Calculated properties

Al3 Ti4 [I4/mmm]
functional: r2SCAN+rVV10
bulk modulus B: 118 GPa

Li9 N1 S3 [Pm-3m]
functional: DFT-HSE06
calculated minimum direct band gap: 3.49 eV

O6 Sc2 Sr3 [R-3c]
functional: DFT-HSE06
calculated energy band gap: 5.19 eV

thortveitite-type Cd2As2O7
functional: DFT-r2SCAN
modulus of rigidity (G): 36 GPa
Young's modulus E: 96 GPa

Fe3Ni [P4/mmm]
functional: DFT-r2SCAN
V/N: 11.6 Å3/atom

aragonite-type LaBO3
functional: DFT-r2SCAN
high-frequency dielectric constant ε∞ (r2SCAN): 3.58

As2 Se1 Te2 [P2_1/c]
functional: diffusion Monte Carlo on cohesion (with LDA's fixed nodes)
atomisation energy per atom calculated with diffusion QMC: 2.64 eV atom⁻¹

Ho2 O2 Te1 [I4/mmm]
functional: G0W0@HSE06
remark: 4f levels left out
smallest direct quasiparticle gap from G0W0 on top of HSE06: 3.64 eV
excess of the smallest direct quasiparticle bandgap over the fundamental one in one-shot GW from HSE06: 1.32 eV

Li1 Nb2 O5 [Cmcm], (130) surface plane
functional: DFT-r2SCAN
workfunction: 3.15 eV

C2 Mo1 Th1 [Pnma], (103) surface plane
functional: DFT-r2SCAN
workfunction: 3.34 eV

Cu1 Si1 Sr2 [R3m]
functional: DFT-r2SCAN
V/N: 31.9 Å3/atom

beta-Zr2N2S
functional: DFT-r2SCAN
mass density: 5.52 g cm⁻³
signed distance to the hull of all other phases (positive above): -181 meV/atom
crystal binding energy relative to isolated atoms: 6.77 eV atom⁻¹

Bi1 O4 Ta1 [Pnna]
functional: DFT-r2SCAN
modulus of rigidity (G): 49 GPa
Young's modulus E: 126 GPa

Cu3SiO4 [I-42m]
functional: DFT-r2SCAN
V/N: 11.0 Å3/atom

Bi2 Hg1 Sn1 [P4/mmm]
functional: r2SCAN+rVV10
formation energy from the elements: 0.09 eV atom⁻¹

scheelite SrWO4 [I41/a]
functional: G0W0 with the Bethe-Salpeter equation (from r2SCAN)
calculated optical bandgap at the G0W0/BSE level: 5.20 eV
lowest G₀W₀-BSE excitation energy at Q = 0: 5.20 eV
calculated exciton binding energy included in the optical gap: 1.88 eV

Fe6 Ge6 Nb1 [P6/mmm]
functional: DFT-r2SCAN
maximum local moment m_max: 2.50 μB
Js: 0.00 T
Fermi-level spin polarization magnitude: 0.00 %
energy change from FM to the most stable non-FM ordering: -30 meV per magnetic atom
experimental value: ordered moment = 2.05 μB (for Fe, 2 K, powder neutron diffraction)

F3 Na1 Pb1 [R3c]
functional: DFT-r2SCAN
calculated energy band gap: 4.92 eV

antifluorite Mg2C
functional: diffusion Monte Carlo on cohesion (with LDA's fixed nodes, against r2SCAN)
change in cohesive energy on going from DFT to diffusion QMC: -0.13 eV atom⁻¹

B2 Fe1 Mn1 [Pmc2_1]
functional: DFT-r2SCAN
formation energy from the elements: -0.37 eV atom⁻¹

Mo4N3 [P63/mmc], (20-21) surface
functional: DFT-r2SCAN
workfunction: 4.83 eV

As1 Cu1 In2 Te2 [I-4m2]
functional: r2SCAN+rVV10
V/N: 29.3 Å3/atom

Co1 Te1 Y4 [R3m]
functional: DFT-r2SCAN
magnetic moment: 0.01 μ_B/atom

Ti2 Zr1 [P6/mmm], (30-31) surface plane
functional: DFT-r2SCAN
workfunction: 3.20 eV